| formula | space group | theory | mean atomic volume [Å3/atom] | lab value |
|---|---|---|---|---|
| alpha-Li₃BO₃ | - | B3LYP | 8.8 | volume = 8.74 Å³/atom (diffraction) |
| chalcopyrite CdSnAs2 | I-42d | revPBE+D3 | 27.8 | - |